Calculated properties

Formula  Space group  Case  Theory  Remark  Result  measured
MgO5Zn4  Cm, no. 8  neutral Va_O (site 2 of 5), 30-atom cell  GGA-PBEsol  -  mean outward relaxation of the nearest neighbours around the defect -0.160 Å; largest displacement magnitude among host-lattice atoms 0.262 Å  -
(100)-oriented O6Pb2SnTi surface  I4/m, no. 87  8.5 Å film  GGA-PBEsol  -  computed energy gap 1.62 eV  -
CLi2N2  I4/mmm, no. 139  -  r²SCAN  -  computed energy gap 4.07 eV  -
Ba5Ta2Nb2O15  P-3m1  -  GGA-PBEsol  -  computed energy gap 3.19 eV  -
Sc2Se2Te  R-3m, no. 166  free-standing 2D crystal, 1 layer  rVV10  -  computed Eg^dir 1.361 eV  -
L12 AgAu3  Pm-3m, no. 221  -  PW91  -  formation energy from the elements -0.05 eV/atom  -
(11-20)-oriented FeNiTe2 surface  P-3m1, no. 164  3.9 Å film  PBE+rVV10L  doubtful  workfunction 4.27 eV  -
Bi4Se3Te3  P2/m, no. 10  free-standing 2D crystal, 1 layer  PBE+D3(BJ)  -  formation energy from the elements -0.22 eV/atom  -
TiTaSi2  Immm  -  GGA-PBEsol  -  mean atomic volume 14.8 A^3/atom  -
C3NbTa2  Immm, no. 71  -  rev-vdW-DF2  -  density of electronic states g(E) within roughly 0.4 eV on either side of the Fermi level 0.323 states/eV per atom  -
(10-10)-oriented δ′-NNb surface  P63/mmc, no. 194  7.7 Å film  GGA-PBE  doubtful: it includes the strain energy of another functional's geometry  surface energy γ 2.08 J m⁻²  -
Ta3In5  Im-3m  -  PW91  -  computed energy gap 0.00 eV  -
Na2NiAlF7  Imma  -  GGA-PBEsol  -  computed energy gap 1.44 eV  -
SrCaNbTiO6  Pmmm  -  GGA-PBEsol  -  density of electronic states g(E) within roughly 0.4 eV on either side of the Fermi level 0.202 states/eV per atom  -
TaNbSe8  P422  (110) surface, 12.5 Å film  r2SCAN+D3(BJ)-ATM  doubtful  density of states at the Fermi energy 0.219 states/eV per atom  -
L10 MnGa  P4/mmm  -  GGA-PBE  -  a 2.709 Å; length of lattice vector c 3.657 Å; mass density 7.713 g/cm^3; mean nearest-neighbour distance 2.648 Å; shortest interatomic distance 2.648 Å  -
(11-20)-oriented Pb2SSe surface  P3m1, no. 156  10.1 Å film  GGA-PBE  -  computed energy gap 1.52 eV  bulk PbS0.5Se0.5 (alloy, Fm-3m): band gap 0.33 eV (300 K)
(100)-oriented ε-Ag3Sn surface  -  11.9 Å film  r²SCAN  -  workfunction 4.46 eV  -
(10-10)-oriented Al2B3GaN3P3 surface  P31m, no. 157  9.6 Å film  PW91  -  computed energy gap 1.59 eV  -
CoNiSi  Pmn21  (100) surface, 5.5 Å film  PET-OMat-S (machine-learned potential)  -  surface energy γ 2.22 J m⁻²  -
Te  P4/mmm, no. 123  -  GGA-PBEsol  -  mean atomic volume 31.3 A^3/atom  Te (P3121): volume 34.00 Å³/atom (diffraction)
(100)-oriented Al2NbNi surface  I-4m2, no. 119  3.8 Å film  GGA-PBE  -  surface energy γ 1.72 J m⁻²  -
HfZrCN  P4/mmm  -  GGA-PBE  -  mean atomic volume 12.4 A^3/atom  -
(11-20)-oriented C2InSbTi4 surface  P-6m2, no. 187  6.4 Å film  GGA-PBE  -  density of electronic states g(E) within roughly 0.2 eV on either side of the Fermi level 0.624 states/eV per atom  -